Calculated properties

| Compound | Space group | System | Functional | Remark | Volume [Å³ per atom] | measured |
|---|---|---|---|---|---|---|
| BaAu$_2$Si$_2$ | #69 | - | HSEsol | - | 20.6 | - |
| PtAl4 | R-3m | - | PBEsol | - | 15.7 | - |
| germanium disulfide | #43 | uniaxially strained by -1.6% along [010] | HSE06 | - | 28.4 | unstrained GeS2 (Fdd2): volume 24.82 Å³/atom (diffraction) |
| Y4AsP2Te | Cmmm | - | HSE06 | - | 24.6 | - |
| Cd$_2$HgZn$_3$Te$_6$ | #156 | - | optB86b-vdW | - | 32.0 | - |
| B2 NiMn | - | uniaxially strained by -0.8% along [110] | PET-OMat-S (machine-learned potential) | - | 12.3 | unstrained NiMn (Pm-3m): volume 13.23 Å³/atom (diffraction) |
| Hf$_2$PdAl$_3$ | #166 | - | PBEsol | - | 16.7 | - |
| ZrRhPdAu | Pmmm | - | PET-OMat-S (machine-learned potential) | - | 16.6 | - |
| SrCdCu$_4$O$_6$ | #25 | +1.2% (001) biaxial strain | MACE-MPA-0 (machine-learned potential) | - | 13.2 | - |
| Ba2SrMn2O8 | R-3m | +0.75% biaxial strain in the (0001) plane | PBEsol | - | 14.8 | - |
| BeZn3SeTe3 | Amm2 | - | AM05+U | - | 24.7 | - |
| wurtzite AlAs | P63mc | at 2 GPa | PET-OMat-S+D3(BJ) (machine-learned potential) | - | 22.2 | AlAs (F-43m) at ambient pressure: volume 22.67 Å³/atom (diffraction) |
| Ga$_3$Al$_2$P$_4$As | #160 | - | r2SCAN | - | 20.8 | - |
| Heusler MgNi$_2$Sb | - | - | r2SCAN+SOC | - | 14.3 | volume 13.84 Å³/atom (diffraction) |
| ZrW2S5Se | Cm | at 6 GPa | rVV10 | - | 18.7 | - |
| SiTe2 | I-42d | -0.8% uniaxial strain along [001] | r2SCAN | - | 34.6 | - |
| CaAl$_2$Bi$_2$ | #166 | - | SevenNet-0 (machine-learned potential) | - | 31.5 | - |
| GaAl$_4$As$_4$Sb | #119 | - | GFN1-xTB (tight binding) | - | 22.9 | - |
| RbMg$_4$Sb$_3$ | #123 | - | HSE06 | - | 31.4 | - |
| L12 PdCu3 | Pm-3m | - | HSE06 | - | 12.8 | volume 12.56 Å³/atom (diffraction) |
| HgZnSeTe | #9 | - | r2SCAN | - | 28.7 | - |
| Cd$_4$ZnS$_5$ | #119 | - | revTPSS | - | 24.3 | - |
| Ga$_4$P$_2$AsSb | #156 | uniaxially strained by -2% along [1$\bar{1}$00] | SG4 | - | 22.3 | - |
| BeSiBi$_2$ | #122 | - | SCAN+rVV10 | - | 26.7 | - |
| IrCu$_7$ | #123 | - | HSE12 | - | 12.2 | - |
| Ba2Ag2PAs | Amm2 | - | HISS | - | 26.9 | - |
| Lu$_2$AsTe | #160 | - | PBEsol | - | 24.3 | - |
| silicon carbide | #187 | uniaxially strained by -1% along [0001] | r2SCAN+rVV10 | - | 13.9 | unstrained SiC (24-layer polytype, R3m): volume 10.37 Å³/atom (diffraction) |
| RuMn | R-3m | - | PBEsol | not the ground state; doubtful | 12.0 | - |
| Lu$_2$N | #164 | - | r2SCAN | - | 18.8 | - |
| In$_8$Bi$_7$P | #216 | - | PET-OMat-S (machine-learned potential) | - | 38.5 | - |
| KNbO$_2$ | #160 | - | vdW-DF-cx | - | 12.6 | - |